Computed values

When orthorhombic Ge2N2O (No. 36) is calculated with SCAN, the calculated widest gap near the Fermi level is 3.262 eV and the calculated gap between filled and empty levels is 3.262 eV.

When PrYH6 (P4/mmm) is calculated with GGA-PBE, the lattice constant a is 3.698 Å, the lattice constant c is 5.357 Å, the density is 5.346 g/cm³, the mean distance to the nearest neighbour is 2.264 Å and the mean distance from Y to its 8 nearest neighbours is 2.245 Å.

We ran r2SCAN+rVV10 on a trigonal Al2NP(11-20) slab (No. 156) (8.7 Å film) and found that its calculated band gap is 1.50 eV.

We ran GGA-PBEsol on tetragonal Ag2Cu2Al (No. 107) and found that its lowest optical phonon at the zone centre (negative if imaginary) is 95.99 cm⁻¹.

We ran RPBE on rhombohedral CuAgBr2 (No. 160) (remark: doubtful: it includes the strain energy of another functional's geometry) and found that its formation energy is -0.27 eV/atom.

We ran SCAN on monoclinic RuNiPtAl3 (No. 12) and found that its density of states within about 0.4 eV of the Fermi level is 0.348 states/eV per atom.

When a trigonal LiBSe2(11-20) slab (No. 156) (8.8 Å film) is calculated with DFT-LDA, the mean distance to the nearest neighbour is 2.085 Å, the distance between the film's outermost nuclei is 8.924 Å and the shortest distance between two atoms is 1.874 Å.

We ran WC on a FeSi-type RuGe(001) slab (4.8 Å film) (remark: doubtful: it includes the strain energy of another functional's geometry) and found that its surface energy is 1.41 J/m2.

We ran PW91 on tetragonal FeCl2 (iron(II) chloride) (No. 136) (remark: not the ground state) and found that its magnetic moment is 1.33 μB/atom. Experiment gives FeCl2 (R-3m) a saturation moment per atom of 1.467 μB (single crystal, in a saturating field, 4.2 K, saturation magnetisation above the metamagnetic transition).

When a S-phase MgCuAl2(001) slab (10.6 Å film) is calculated with GGA-PBE, the work function is 4.16 eV.

When orthorhombic palladium monogermanide is calculated with AM05 (remark: doubtful: it includes the strain energy of another functional's geometry), the formation energy is -0.46 eV/atom.

We ran GGA-PBE on trigonal Sr3TaNb2O9 (No. 164) (remark: doubtful: it includes the strain energy of another functional's geometry) and found that its energy of mixing from SrTaO3 and SrNbO3 in the Pm-3m structure is -12.12 meV/atom.

When a free-standing 2D crystal of trigonal HfSTe (No. 156) (3 layers) is calculated with DFT-LDA, the density of states within about 0.2 eV of the Fermi level is 0.239 states/eV per atom.

When tellurium-site phosphorus in tetragonal CuBiOTe (No. 129) (1 in 8) is calculated with GGA-PBE, the lattice constant a is 4.042 Å, the lattice constant c is 9.641 Å, the mean distance from the doped site to its 4 nearest neighbours is 2.357 Å and the change in volume per atom is -1.827 %.

We ran GGA-PBEsol on the neutral tellurium vacancy in rhombohedral PbSnSTe (No. 160) (28-atom cell) and found that its mean outward shift of the defect site's first shell of neighbours is -0.150 Å and its largest shift of a host atom is 0.472 Å.

We ran HSE06@PBE on the neutral oxygen vacancy (site 2 of 3) in orthorhombic P2O5 (phosphorus(V) oxide) (No. 43) (42-atom cell) and found that its calculated widest gap near the Fermi level is 5.631 eV and its calculated gap between filled and empty levels is 5.631 eV. As measured, undoped P2O5 (amorphous) has an optical gap of 8.6 eV (UV absorption edge).

We ran r2SCAN+D3(BJ)-ATM on trigonal WVS3Se (No. 156) and found that its density of states within about 0.4 eV of the Fermi level is 0.129 states/eV per atom, its spin polarisation near the Fermi level is -30.60 % and its largest spin moment on one atom is 0.859 μB.

We ran rVV10 on a free-standing 2D crystal of monoclinic HfTaS2Te2 (No. 10) (2 layers) and found that its density of states within about 0.2 eV of the Fermi level is 0.530 states/eV per atom.

When a free-standing 2D crystal of trigonal ZrPI (No. 156) (1 layer) is calculated with r2SCAN+rVV10, the electron effective mass is 0.60 m_e.

We ran HSE06@PBE on a scheelite-type hafnium germanate(001) slab (7.8 Å film) and found that its calculated smallest direct gap is 5.761 eV.

When an orthorhombic Nb2SnS(010) slab (No. 44) (3.5 Å film) is calculated with GGA-PBEsol, the surface energy is 1.57 J/m2.

We ran vdW-DF-cx on a neutral nickel-on-copper antisite defect in tetragonal Ni2CuAl3 (No. 99) (24-atom cell, from the pure elements) (remark: doubtful: it includes the strain energy of another functional's geometry) and found that its formation energy is -0.36 eV.

When calcium-site scandium in 6R-calcium disilicide (No. 166) (12.5% Sc) is calculated with GGA-PBEsol, the lattice constant a is 3.850 Å, the lattice constant c is 29.09 Å, the mean distance from the doped site to its 7 nearest neighbours is 2.915 Å and the change in volume per atom is -2.740 %.

When a neutral Ti vacancy (site 1 of 3) in Ti3IrSi4 (Pm) (32-atom cell, from the pure elements) is calculated with r²SCAN, the formation energy is 2.00 eV.

When a neutral O vacancy (next to 1 Si) in Zr2SiGeO8 (C2) (24-atom cell, from the pure elements) is calculated with GGA-PBEsol (remark: doubtful: it relaxed to a cell whose proportions differ from the given one's by over 8%), the formation energy is 5.84 eV.

We ran PBE+rVV10L on an orthorhombic TiSnTe4(110) slab (No. 74) (11.4 Å film) and found that its density of states within about 0.2 eV of the Fermi level is 0.489 states/eV per atom.

When the (010) surface of HfTiO4 (P21212) (10.1 Å film) is calculated with HSE, the electron affinity is 3.39 eV.

We ran GGA-PBE on cubic Nb3V (No. 225) and found that its calculated band gap is 0.00 eV.

We ran GGA-PBEsol on hcp Ag (P63/mmc) and found that its density of states within about 0.2 eV of the Fermi level is 0.287 states/eV per atom and its mean Fermi velocity is 13.04 10⁵ m/s.

We ran HSE06@PBE on the (100) surface of Mg4Zn3O7 (C2/m) (9.5 Å film) and found that its ionization potential is 5.72 eV.

When the (11-20) surface of Sn2SeTe (R-3m) (8.7 Å film) is calculated with r²SCAN, the electron affinity is 3.90 eV.

When a free-standing 2D crystal of rhombohedral GeBi2Te4 (No. 166) (2 layers) is calculated with DFT-LDA, the ionization potential is 5.18 eV.